Simulation summary

At the PET-MAD-S 1.6 (machine-learned potential) level, PbSe (space group Fm-3m) (lattice fixed to that of PbS) shows a VRH shear modulus G of 27.04 GPa, an E_Hill of 72.28 GPa, an elastic tensor component C11 of 174.8 GPa, an elastic tensor component C12 of 23.05 GPa, an elastic tensor component C44 of 11.21 GPa and a Poisson's ratio (Hill) of 0.336. In the lab, unstrained PbSe (Fm-3m) shows a Young's modulus of 64.8 GPa, a C11 of 123.7 GPa (300 K), a C12 of 19.3 GPa (300 K), a C44 of 15.9 GPa (300 K) and a Poisson's ratio of 0.27 (polycrystal, PECS sintered). In the lab, unstrained PbSe (rock salt, Fm-3m) shows a shear modulus of 25.3 GPa (ultrasonic sound velocity).

According to PET-OMAD-S (machine-learned potential), InGaAsSb (space group R3m) has a VRH shear modulus G of 25.14 GPa, an E_Hill of 64.70 GPa, an elastic tensor component C11 of 90.45 GPa, an elastic tensor component C12 of 33.61 GPa, an elastic tensor component C13 of 27.57 GPa and an elastic tensor component C33 of 96.63 GPa.

According to EAM (force field), Al2CuNi (space group R3m) (remark: doubtful: it relaxed to a cell whose proportions differ from the given one's by over 8%) has a VRH shear modulus G of 29.87 GPa, an E_Hill of 79.78 GPa, an elastic tensor component C11 of 120.4 GPa, an elastic tensor component C12 of 57.90 GPa, an elastic tensor component C13 of 56.12 GPa and an elastic tensor component C33 of 150.0 GPa.

According to PET-OMat-S (machine-learned potential), InCuCo2 (space group P3m1) has a VRH shear modulus G of 31.16 GPa, an E_Hill of 85.81 GPa, an elastic tensor component C11 of 149.1 GPa, an elastic tensor component C12 of 101.4 GPa, an elastic tensor component C13 of 86.72 GPa and an elastic tensor component C33 of 202.0 GPa.

According to CHGNet 0.3.0 (machine-learned potential), rock-salt HfN (space group Fm-3m) has a VRH shear modulus G of 45.01 GPa, an E_Hill of 127.3 GPa, an elastic tensor component C11 of 324.8 GPa, an elastic tensor component C12 of 210.0 GPa, an elastic tensor component C44 of 38.22 GPa and a Poisson's ratio (Hill) of 0.414. Experiment gives it a shear modulus of 202 GPa (cubic), a Young's modulus of 420 GPa (ceramic, 298 K, 5% porosity), a C11 of 679 GPa (295 K, neutron scattering), a C12 of 119 GPa (295 K, neutron scattering), a C44 of 150 GPa (295 K, neutron scattering) and a Poisson's ratio of 0.25 (cubic).

According to PET-MAD-S 1.6+D3(BJ) (machine-learned potential), Ga4SbAs3 (space group P-43m) has a VRH shear modulus G of 38.37 GPa, an E_Hill of 95.27 GPa, an elastic tensor component C11 of 96.53 GPa, an elastic tensor component C12 of 43.92 GPa, an elastic tensor component C44 of 49.41 GPa and a Poisson's ratio (Hill) of 0.242.

At the PET-OMat-S (machine-learned potential) level, Al2InScN4 (space group Ama2) shows a VRH shear modulus G of 74.62 GPa, an E_Hill of 192.5 GPa, a highest Gamma-point phonon wavenumber of the calculated cell of 697.4 cm^-1, an E − E(I-4 ordering) of 24.68 meV/atom, a Poisson's ratio (Hill) of 0.290 and a vL (polycrystal) of 7.607 km/s.

According to GFN1-xTB (tight binding), ZrTi2VC4 (space group Pmmm) has a VRH shear modulus G of 127.0 GPa, an E_Hill of 325.6 GPa, a Poisson's ratio (Hill) of 0.281, a vL (polycrystal) of 8.348 km/s, a transverse elastic wave velocity in the polycrystal of 4.604 km/s and an elastic-constant Debye temperature TD of 711.3 K.

At the PET-MAD-S 1.6 (machine-learned potential) level, Mo3NbC2N2 (space group P3m1) shows a VRH shear modulus G of 166.1 GPa, an E_Hill of 412.1 GPa, an elastic tensor component C11 of 451.1 GPa, an elastic tensor component C12 of 155.8 GPa, an elastic tensor component C13 of 155.1 GPa and an elastic tensor component C33 of 559.0 GPa.

According to PET-OMat-S (machine-learned potential), Sc3BSn (space group Pm-3m) (lattice fixed to that of Sc3BPb) has a VRH shear modulus G of 66.92 GPa, an E_Hill of 157.2 GPa, an elastic tensor component C11 of 187.0 GPa, an elastic tensor component C12 of 27.41 GPa, an elastic tensor component C44 of 59.50 GPa and a Poisson's ratio (Hill) of 0.175.

At the DFT-LDA level, Sn7Se6Te (space group C2/m) shows a VRH shear modulus G of 32.68 GPa, an E_Hill of 82.36 GPa, a Poisson's ratio (Hill) of 0.260, a vL (polycrystal) of 3.953 km/s, a transverse elastic wave velocity in the polycrystal of 2.250 km/s and an elastic-constant Debye temperature TD of 250.3 K.

At the MACE-MPA-0 (machine-learned potential) level, Hf3Si3N8 (space group P-6) shows a VRH shear modulus G of 18.59 GPa, an E_Hill of 53.40 GPa, an elastic tensor component C11 of 166.2 GPa, an elastic tensor component C12 of 156.0 GPa, an elastic tensor component C13 of 91.55 GPa and an elastic tensor component C33 of 251.4 GPa.

At the SevenNet-0 (machine-learned potential) level, Ti2SrPbO6 (space group Fm-3m) (lattice fixed to that of BaSrTi2O6) shows a VRH shear modulus G of 86.42 GPa, an E_Hill of 217.9 GPa, an elastic tensor component C11 of 259.6 GPa, an elastic tensor component C12 of 97.54 GPa, an elastic tensor component C44 of 90.24 GPa and a Poisson's ratio (Hill) of 0.260.

According to PBEsol+D3(BJ), ZnSe has a VRH shear modulus G of 22.78 GPa, an E_Hill of 61.72 GPa, an elastic tensor component C11 of 88.71 GPa, an elastic tensor component C44 of 32.54 GPa and a transverse elastic wave velocity in the polycrystal of 2.033 km/s. Measurements on it find a shear modulus of 29 GPa (polycrystal, 298 K), a Young's modulus of 70.97 GPa, a C11 of 85 GPa (cubic, single crystal, 298 K), a C44 of 40.6 GPa (zinc blende) and a transverse speed of sound of 2.46 km/s.

According to MACE-MPA-0 (machine-learned potential), NiMnCoRu (space group Pmmm) has a VRH shear modulus G of 112.2 GPa, an E_Hill of 281.8 GPa, a Poisson's ratio (Hill) of 0.256, a vL (polycrystal) of 6.023 km/s, a transverse elastic wave velocity in the polycrystal of 3.451 km/s and an elastic-constant Debye temperature TD of 497.8 K.

At the Stillinger-Weber (force field) level, HgSe (space group F-43m) (on the lattice of HgS) shows a VRH shear modulus G of 19.00 GPa, an E_Hill of 52.40 GPa, an elastic tensor component C11 of 91.38 GPa, an elastic tensor component C12 of 62.77 GPa, an elastic tensor component C44 of 22.97 GPa and a Poisson's ratio (Hill) of 0.379. Measurements on unstrained HgSe (F-43m) find a shear modulus of 14.8 GPa (isotropic average of measured elastic constants), a C12 of 51 GPa (single crystal), a C44 of 22.7 GPa (ultrasonic wave velocities) and a Poisson's ratio of 0.361 (isotropic average of measured elastic constants). Measurements on unstrained HgSe (cubic, F-43m) find a C11 of 61 GPa.

According to PET-OMat-S (machine-learned potential), Al2SbAs (space group P-4m2) has a VRH shear modulus G of 32.65 GPa, an E_Hill of 82.19 GPa, an elastic tensor component C11 of 105.6 GPa, an elastic tensor component C12 of 23.36 GPa, an elastic tensor component C13 of 42.21 GPa and an elastic tensor component C33 of 84.26 GPa.

According to PET-MAD-S 1.6 (machine-learned potential), TiBa2O4 (space group I4/mmm) has a VRH shear modulus G of 62.09 GPa, an E_Hill of 157.0 GPa, an elastic tensor component C11 of 211.2 GPa, an elastic tensor component C12 of 73.55 GPa, an elastic tensor component C13 of 63.93 GPa and an elastic tensor component C33 of 179.1 GPa.

According to MACE-MPA-0 (machine-learned potential), Al3P2Sb (space group P3m1) has a VRH shear modulus G of 34.25 GPa, an E_Hill of 89.67 GPa, an elastic tensor component C11 of 129.2 GPa, an elastic tensor component C12 of 53.87 GPa, an elastic tensor component C13 of 48.50 GPa and an elastic tensor component C33 of 143.8 GPa.

According to MACE-MPA-0 (machine-learned potential), Al2Ni7Si2 (space group P-6m2) has a VRH shear modulus G of 62.63 GPa, an E_Hill of 166.8 GPa, an elastic tensor component C11 of 277.8 GPa, an elastic tensor component C12 of 179.5 GPa, an elastic tensor component C13 of 75.94 GPa and an elastic tensor component C33 of 279.9 GPa.

At the EAM (force field) level, Mo6Ta (space group Fmmm) shows a VRH shear modulus G of 114.1 GPa and an E_Hill of 297.6 GPa.

According to SevenNet-l3i5 (machine-learned potential), PtCu2Al2 (space group R3m) has a VRH shear modulus G of 48.39 GPa, an E_Hill of 131.0 GPa, an elastic tensor component C11 of 218.3 GPa, an elastic tensor component C12 of 129.6 GPa, an elastic tensor component C13 of 100.9 GPa and an elastic tensor component C33 of 243.9 GPa.

At the SevenNet-0 (machine-learned potential) level, MoCrO6 (space group P4/mmm) shows a VRH shear modulus G of 79.18 GPa, an E_Hill of 202.1 GPa, an elastic tensor component C11 of 384.3 GPa, an elastic tensor component C12 of 34.50 GPa, an elastic tensor component C13 of 39.10 GPa and an elastic tensor component C33 of 358.3 GPa.

According to MACE-MPA-0 (machine-learned potential), BaCdC2O6 (space group R-3m) (on the lattice of BaMgC2O6) has a VRH shear modulus G of 21.44 GPa, an E_Hill of 60.34 GPa, an elastic tensor component C11 of 185.3 GPa, an elastic tensor component C12 of 97.60 GPa, an elastic tensor component C13 of 85.59 GPa and an elastic tensor component C33 of 112.5 GPa.